Computed values

Measurements on NbO (Pm-3m) find a volume of 12.44 Å³/atom (diffraction). At the AM05 level, NbO in Pm$\bar{3}$m, no. 221 shows an atomic volume of 12.3 Å³ per atom. At the PET-OMat-S (machine-learned potential) level, Hf$_{3}$VFe$_{8}$ in R3m, no. 160 shows an atomic volume of 13.6 Å³ per atom.